Cs2SbCl6 (I4_1/amd, no. 141) / HSEsol / average volume per atom: 31.8 Å3/atom
Pb4Br5Cl3 (Pm, no. 6) / HSE06 hybrid DFT / calculated E_g^dir: 4.29 eV
Pb3ScAl3O6(PO4)2 (P321, no. 150) / r²SCAN+rVV10 / average volume per atom: 13.1 Å3/atom
calcium hexafluorotitanate (Fm-3m, no. 225) / DFT (PBE) / net magnetic moment μ: 0.00 μB per atom
RbGaSnTe4 (Ama2, no. 40) / r²SCAN+rVV10 / net magnetic moment μ: 0.00 μB per atom
rock-salt BaTe (Fm-3m) / r²SCAN+rVV10 / formation enthalpy: -2.11 eV/atom [expt.: formation enthalpy = -266 kJ/mol (NaCl type (B1), 298 K)]
LuFeH3 (Cmcm, no. 63) / DFT (PBE) / crystal density: 8.91 g/cm³ / energy above the lowest-energy combination of other phases: 81 meV/atom / cohesive energy: 3.56 eV/atom / D(E_F): 0.16 per eV per atom
PdGeSe (Pca21) / HSE06 hybrid DFT / calculated energy gap: 0.00 eV
CoPa2O6 (Immm) / r²SCAN+U / crystal density: 9.25 g/cm³ / energy above the lowest-energy combination of other phases: -3 meV/atom
RbCrI2F2 (P4/mmm, no. 123) / r²SCAN+rVV10 / net magnetic moment μ: 0.00 μB per atom
AgAuS (C2/m, no. 12) / r²SCAN+rVV10 / K_0: 48 GPa
CaCdO2 (P6_3mc, no. 186) / r²SCANh / calculated energy gap: 3.19 eV [expt.: Cd0.5Ca0.5O (alloy, Fm-3m): optical gap = 2.83 eV]
La4Mn3HfO12 (P-1) / DFT (PBE) / formation enthalpy: -2.81 eV/atom
Tl3Cu8S8 (Imm2, no. 44), NM calculation / r2SCAN meta-GGA / crystal density: 6.38 g/cm³ / cohesive energy: 3.53 eV/atom / D(E_F): 0.614 per eV per atom
RbCdP (P-6m2, no. 187) / HSEsol / calculated E_g^dir: 0.93 eV / crystal density: 4.31 g/cm³ / energy above the lowest-energy combination of other phases: 24 meV/atom
Tl3SnS4 (I-43m, no. 217) / r2SCAN meta-GGA / crystal density: 6.73 g/cm³ / energy above the lowest-energy combination of other phases: 78 meV/atom / cohesive energy: 3.06 eV/atom / D(E_F): 0.51 per eV per atom
Cs3LiPb4 (P-4m2, no. 115) / DFT (PBE) / formation enthalpy: -0.23 eV/atom
samarium mononitride (Fm-3m, no. 225), (100) surface / r²SCAN+rVV10 (remark: 4f levels left out) / ionisation energy: 3.25 eV
SrZrO3 (Pnma) / DFT (PBE) / crystal density: 5.33 g/cm³ / energy above the lowest-energy combination of other phases: -34 meV/atom / cohesive energy: 6.72 eV/atom [expt.: density = 5.45 g/cm³]
Ca6IrHg3 (Immm, no. 71) / r2SCAN meta-GGA / net magnetic moment μ: 0.00 μB per atom
CoMo(OH)6 (P2_1, no. 4) / r²SCAN+U+rVV10 / crystal density: 3.86 g/cm³ / energy above the lowest-energy combination of other phases: 4 meV/atom
chalcopyrite zinc silicon arsenide / HSE06 hybrid DFT / calculated E_g^dir: 1.78 eV / crystal density: 4.66 g/cm³ / energy above the lowest-energy combination of other phases: -101 meV/atom [expt.: smallest direct gap = 2.13 eV (chalcopyrite, 298 K), density = 4.7 g/cm³ (chalcopyrite)]
Na3Li5Fe4O12 (P1, no. 1) / r²SCAN+U / calculated energy gap: 1.17 eV
copper antimony disulfide (C2/c, no. 15), NM calculation / r2SCAN meta-GGA / formation enthalpy: -0.29 eV/atom [expt.: CuSbS2 (Pnma): formation enthalpy = -127 kJ/mol (at 298 K, by electromotive force measurements)]